Calculated properties

PET-OMat-S (machine-learned potential) gives TaVO5 [P21/m] (-3% biaxial strain in the (010) plane) an atomic volume of 12.8 Å³ per atom. In experiments on unstrained TaVO5 (Pnma), the volume is 16.19 Å³/atom (diffraction).
HSE06@PBE predicts that Li3N [P6/mmm] has a theoretical minimum direct band gap of 2.304 eV.
DFT-PBEsol predicts that LuIn3 [Pm-3m] has a Poisson's ratio (Voigt–Reuss–Hill average) of 0.303, a polycrystalline P-wave velocity of 3.303 km s⁻¹, a transverse elastic wave velocity in the polycrystal of 1.754 km s⁻¹ and a θD from the mean sound velocity of 204.8 K. Experimentally, it has a Debye temperature of 151 K (single crystal, Grüneisen-Bloch fit to resistivity).
DFT-PBE predicts that Pb2Si [Imm2] has a near-Fermi-level density of states (DOS, window half-width ≈ 0.2 eV) of 0.216 states/eV per atom.
DFT-PBEsol predicts that Pb2Pd2Yb [I4/mmm] (under an applied pressure of 4.5 GPa) has a volume change of -5.367 %.
PET-OMat-S (machine-learned potential) predicts that CoTi [P4/nmm] has an atomic volume of 13.4 Å³ per atom.
SCAN predicts that cubic BAs [F-43m] (under biaxial strain of +0.5% in the (001) plane) has a theoretical minimum direct band gap of 3.488 eV. Measurements on unstrained BAs (zinc blende, F-43m) find a smallest direct gap of 4.12 eV (300 K, spectroscopic ellipsometry).
DFT-PBE predicts that NaLiNb2O6 [R3] (+3% uniaxial strain along [0001]) has a ⟨ε⊥⟩ of -0.622 %.
DFT-HSE06 predicts that In3GaP4 [P-43m] has a theoretical electronic band gap of 1.88 eV. In experiments on In0.75Ga0.25P (P63mc), the band gap is 1.6 eV (nanostructure, 10 K, photoluminescence assigned to band-to-band emission).
DFT (LDA) gives cubic Laves phase W2Hf (remark: doubtful: it includes the strain energy of another functional's geometry) an E_f of -0.14 eV atom⁻¹.
LAK predicts that YRbOTe [Pmm2] (under biaxial strain of -2.25% in the (001) plane) has a theoretical minimum direct band gap of 0.178 eV.
CHGNet 0.3.0 (machine-learned potential) gives SnO2 [C2] an atomic volume of 27.2 Å³ per atom. In experiments on SnO2 (P42/mnm), the volume is 11.91 Å³/atom (diffraction).
PBE+D3 predicts that a two-dimensional (2D) nanosheet of Sn3S4Se2 (uniaxial strain of +0.75% in the sheet plane, transverse to the shortest primitive vector) has an IP of 6.20 eV.
DFT-r2SCAN gives InY3N4 [R-3m] (uniaxial [0001] strain of -1.6%) a theoretical electronic band gap of 1.34 eV.
DFT-PBE gives CSnO4 [P21] a G_VRH of 35.49 GPa, a Hill-averaged Young's modulus of 89.12 GPa, a Poisson's ratio (Voigt–Reuss–Hill average) of 0.256, a polycrystalline P-wave velocity of 4.894 km s⁻¹ and a transverse elastic wave velocity in the polycrystal of 2.805 km s⁻¹.
DFT-PBE gives LuLaO3 [P3m1] an electron effective mass of 2.04 m₀.